Computed values

Calculations on NaCl-type BaTe with rev-vdW-DF2 yield an atomic volume of 42.8 Å^3/atom. Experiment gives it a volume of 42.62 Å³/atom (diffraction).

Calculations on GaAl₄N₂As₃ (I4̄m2, no. 119) with rVV10 yield an atomic volume of 17.7 Å^3/atom.

With DFT (PBEsol), we obtain for Rb₂PbZn₂S₄ (C2/m, no. 12) an atomic volume of 25.4 Å^3/atom.

Calculations on D022 TiAl3 (I4/mmm) with DFT-LDA yield an atomic volume of 15.1 Å^3/atom.

With MACE-MPA-0 (machine-learned potential), we obtain for Hf₂TiMnAl₃ (P6mm, no. 183) (ε_[112̄0] = +1%, uniaxial) an atomic volume of 17.2 Å^3/atom.

With HSE06 hybrid DFT, we obtain for LaInO₃ (P6₃/mmc, no. 194) an atomic volume of 15.6 Å^3/atom. In experiments on LaInO3 (Pnma), the volume is 13.97 Å³/atom (295 K, diffraction).

Calculations on SbAsTeSe₂ (Cm, no. 8) with rVV10 yield an atomic volume of 29.0 Å^3/atom.

With r2SCAN meta-GGA, we obtain for BP (P6₃/mmc, no. 194) an atomic volume of 10.3 Å^3/atom. In the lab, BP (F-43m) shows a volume of 11.77 Å³/atom (diffraction).

With HSE06 hybrid DFT, we obtain for hexagonal FeGe (P6/mmm) an atomic volume of 15.6 Å^3/atom. In the lab, FeGe (P213) shows a volume of 12.89 Å³/atom (diffraction).

With DFT (PBEsol), we obtain for Ba₂AuInO₄ (P4/mmm, no. 123) an atomic volume of 18.2 Å^3/atom.

Calculations on hexagonal Al₄SiC₄ (biaxial ε_∥ = -0.75%, (0001) plane) with DFT (PBEsol) yield an atomic volume of 11.1 Å^3/atom. Experimentally, unstrained Al4SiC4 (P63mc) has a volume of 11.20 Å³/atom (298 K, diffraction).

With HSE06 hybrid DFT, we obtain for Nb6Cd3Ag (Amm2) an atomic volume of 18.8 Å^3/atom.

With r2SCAN+D3(BJ), we obtain for Tl2Ga2S3Te (P3m1) (at 2 GPa) an atomic volume of 25.3 Å^3/atom.

With PET-OMAD-S (machine-learned potential), we obtain for orthorhombic NiSi (Pnma, no. 62) (ε_[001] = -3%, uniaxial) an atomic volume of 11.7 Å^3/atom. In the lab, unstrained NiSi (Pnma) shows a volume of 12.09 Å³/atom (diffraction).

With r2SCAN meta-GGA, we obtain for ZnAl₂SiN₄ (Pm, no. 6) an atomic volume of 10.4 Å^3/atom.

Calculations on VW₂ (I4/mmm, no. 139) with HSE06 hybrid DFT yield an atomic volume of 14.8 Å^3/atom.

With HSE06 hybrid DFT, we obtain for Ga₅Al₂P₃Sb₄ (R3m, no. 160) (under an applied pressure of 3 GPa) an atomic volume of 24.1 Å^3/atom.

Calculations on Rb₂MgZnF₆ (Fm3̄m, no. 225) with DFT (PBEsol) yield an atomic volume of 13.6 Å^3/atom.

Calculations on Ir₂P₂TeS (P2₁, no. 4) with r2SCAN0 yield an atomic volume of 16.6 Å^3/atom.

Calculations on Pd₂AgZn (Fm3̄m, no. 225) (under an applied pressure of 12 GPa) with MS2 yield an atomic volume of 13.9 Å^3/atom.

Calculations on Cu₃PtNi₂ (P3m1, no. 156) with HSEsol yield an atomic volume of 12.1 Å^3/atom.

With HSE06 hybrid DFT, we obtain for AgAsO₃ (C2/m, no. 12) an atomic volume of 12.3 Å^3/atom. Measurements on AgAsO3 (Pca21) find a volume of 13.57 Å³/atom (diffraction).

Calculations on LiBaSH (P4/nmm, no. 129) with DFT (PBEsol) yield an atomic volume of 20.3 Å^3/atom.

With DFT (PBEsol), we obtain for Al2InGa2As5 (Cm) an atomic volume of 23.7 Å^3/atom.

Calculations on KGaS₂ (I4/mcm, no. 140) with r2SCAN meta-GGA yield an atomic volume of 23.2 Å^3/atom.

Calculations on Hf₃SeS₄Te (P1, no. 1) with rVV10 yield an atomic volume of 25.3 Å^3/atom.

Calculations on SrZn₅ (P6/mmm, no. 191) with DFT-LDA yield an atomic volume of 17.3 Å^3/atom. Measurements on SrZn5 (Pnma) find a volume of 19.59 Å³/atom (diffraction).

Calculations on Cd₂Hg₂ZnSe₅ (Cm, no. 8) (biaxial ε_∥ = -1.5%, (001) plane) with r2SCAN meta-GGA yield an atomic volume of 27.4 Å^3/atom.

With DFT-LDA, we obtain for V₄InSnC₂ (P6̄m2, no. 187) an atomic volume of 12.7 Å^3/atom.

Calculations on K₂PdO₃ (C2/m, no. 12) with r2SCAN+D3(BJ)-ATM yield an atomic volume of 13.9 Å^3/atom.

Calculations on CaCu₂P₄ (I4/mmm, no. 139) with SevenNet-0 (machine-learned potential) yield an atomic volume of 18.2 Å^3/atom.

Calculations on RhCu₃ (I4/mmm, no. 139) with vdW-DF2 yield an atomic volume of 13.9 Å^3/atom.